Ta2MoMn (space group Fm-3m) | r2SCAN | density of states within about 0.2 eV of the Fermi level 0.712 states/eV per atom | mean Fermi velocity 4.479 10⁵ m/s | shear modulus (Hill average) 102.2 GPa | Young's modulus (Hill average) 268.8 GPa | elastic constant C11 434.8 GPa | elastic constant C12 146.0 GPa
PbFBr (space group P4/nmm) | LAK | calculated band gap 3.14 eV
Co7Ag (space group P-6m2), +2.4% uniaxial strain along [11-20] | SOGGA | net moment 1.43 μB per atom
orthorhombic Cs3H2F (space group Immm) | PBEsol (remark: without LO-TO splitting) | top optical phonon 616 cm⁻¹
hexagonal lanthanum fluoride (LaF3) (space group P63/mmc) | HSE06 | calculated band gap 9.50 eV [experiment: LaF3 (P-3c1): band gap 11.2 eV (at an unstated temperature)]
trigonal Sc2CuIn3 (space group P3m1) | r2SCAN | elastic constant C33 107.2 GPa | elastic constant C44 52.93 GPa | Poisson's ratio (Hill average) 0.252 | longitudinal speed of sound in a polycrystal 4.546 km/s | transverse speed of sound in a polycrystal 2.616 km/s | elastic Debye temperature 311.7 K
orthorhombic PtZn7Ni (space group Fmm2), keeping the PtZn7Ag lattice | MACE-MPA-0 (machine-learned potential) | bulk modulus 67 GPa
monoclinic RuPd3Ir2Si3 (space group Cm) | r2SCAN+SOC | volume 14.1 Å³ per atom
rhombohedral Al7PAs4Sb2 (space group R3m) | PET-MAD-S 1.6 (machine-learned potential) | volume 24.3 Å³ per atom
orthorhombic Nb2MoO8 (space group Cmm2) | MS-PBEl | hole mass (harmonic mean over directions) 2.300 m_e
HfNb2MoC4 (space group C2/m), +1.5% uniaxial strain along [001] | HSE06 | calculated band gap 0.00 eV
monoclinic ordered Si2.5Ge1.5C (space group Cm), at a pressure of 12 GPa | SOGGA | density of states within about 0.2 eV of the Fermi level 0.093 states/eV per atom
monoclinic Co3Ni2Cu2 (space group C2/m) | PBEsol | energy of formation 0.06 eV per atom
monoclinic Cs2PdIClBr2 (space group Pm) | HSE06 | elastic Debye temperature 107.5 K
monoclinic BiSb3S3Te3 (space group Pm) | r2SCAN+D3(BJ) | volume 29.8 Å³ per atom
monoclinic SnPt2S2Se4 (space group Cm) | r2SCAN+D3(BJ) | volume 22.1 Å³ per atom
trigonal SrSn2Te3 (space group P-3m1) | HSE12 | lowest optical phonon at the zone centre (negative if imaginary) 17.23 cm⁻¹
Ag3InP2O8 (space group C2/m), +3% biaxial strain in the (001) plane | HSE06 | calculated band gap 2.88 eV
tetragonal Ag2ZnSiO4 (space group I-4) | PBEsol (remark: doubtful: the gap is so narrow that the bands may be inverted) | mean electron mass 0.27 electron masses
triclinic C4H6O2S2 (space group P-1), at a pressure of 3 GPa | HSE06+D3 | calculated smallest direct gap 3.786 eV
rhombohedral BaNiS2O8 (space group R-3), keeping the BaNiSe2O8 lattice | PBEsol+DMFT | largest lasting moment of a d shell in the paramagnet 1.894 μB | largest instantaneous moment of a d shell 1.923 μB
tetragonal Mg4ZrNbFe2Rh8 (space group I4/mmm) | PBEsol | largest spin moment on one atom 3.174 μB
Ruddlesden-Popper Ba4Zr3S10 (space group I4/mmm) | r2SCAN | volume 26.5 Å³ per atom
rhombohedral TiVO3 (space group R3c) | PBE+U | lattice constant a 5.154 Å | lattice constant c 14.15 Å
tetragonal MnCo3 (space group P4/mmm) | vdW-DF2 | energy of formation 0.03 eV per atom
orthorhombic BaSnBi2 (space group Cmcm) | HSE06 (remark: doubtful: it includes the strain energy of another functional's geometry) | energy of formation -0.45 eV per atom
NaCl-type tin selenide, input structure: Pmmn, No. 59 | LDA | bulk modulus 59 GPa [experiment: SnSe (alpha-SnSe, GeS type, orthorhombic Pnma): bulk modulus 31.1 GPa (synchrotron powder XRD in DAC)]
cubic perovskite lead zirconate | r2SCAN | mean electron mass 0.29 electron masses
tetragonal Pd5AuIn4 (space group P4/mmm) | r2SCAN | density of states within about 0.2 eV of the Fermi level 0.330 states/eV per atom
rhombohedral Bi3Se4 (space group R-3m), -1% (0001) biaxial strain | r2SCAN+D3(BJ) | lattice constant a 4.278 Å | lattice constant c 38.34 Å | density 7.728 g/cm³ | mean distance to the nearest neighbour 2.895 Å | shortest distance from Bi to its first shell of neighbours 2.841 Å | longest distance from Bi to its first shell of neighbours 3.165 Å [experiment: unstrained Bi3Se4 (R-3m): a = 4.22, c = 40.4 Å (diffraction)]
MnAl6 (space group Cmcm), -1.5% uniaxial strain along [001] | PET-OMAD-S (machine-learned potential) | energy relative to the unstrained cell 1.387 meV/atom | uniaxial stress, positive in tension -2.081 GPa
monoclinic NiSn2P3 (space group Cm) | PET-OMat-S (machine-learned potential) | shear modulus (Hill average) 25.25 GPa | Young's modulus (Hill average) 67.31 GPa | Poisson's ratio (Hill average) 0.333 | longitudinal speed of sound in a polycrystal 4.575 km/s | transverse speed of sound in a polycrystal 2.290 km/s | elastic Debye temperature 271.5 K